Calculations on Li8SeS3 (Pm-3m) with PET-OMat-S (machine-learned potential) yield a direction-averaged lattice contribution to the thermal conductivity at 300 K of 6.294 W/m-K and an average lattice thermal conductivity of the isotopically pure crystal at 300 K of 6.555 W/m-K.
With PET-OMAD-S (machine-learned potential), we obtain for ordered In0.5Al0.5N (R3m) (biaxially strained by -0.8% in the (0001) plane) a direction-averaged lattice contribution to the thermal conductivity at 300 K of 79.78 W/m-K, a lattice thermal conductivity κ⊥ (normal to c) at 300 K of 87.87 W/m-K, a κL along the c axis at 300 K of 63.58 W/m-K and an average lattice thermal conductivity of the isotopically pure crystal at 300 K of 80.56 W/m-K.
When FeS2 (Pa-3) is measured, the thermal conductivity is 47.8 W/(m K) (single crystal, 295 K). With PBEsol, we obtain for orthorhombic FeS2 a direction-averaged lattice contribution to the thermal conductivity at 300 K of 67.67 W/m-K and an average lattice thermal conductivity of the isotopically pure crystal at 300 K of 73.56 W/m-K.
In experiments on SiO2 (P42/mnm), the thermal conductivity is 80 W/(m K) (single crystal, 295 K, time-domain thermoreflectance). Calculations on rutile-type SiO2 with PET-MAD-S 1.6 (machine-learned potential) yield a direction-averaged lattice contribution to the thermal conductivity at 300 K of 74.06 W/m-K, a lattice thermal conductivity κ⊥ (normal to c) at 300 K of 58.71 W/m-K, a κL along the c axis at 300 K of 104.8 W/m-K and an average lattice thermal conductivity of the isotopically pure crystal at 300 K of 75.58 W/m-K.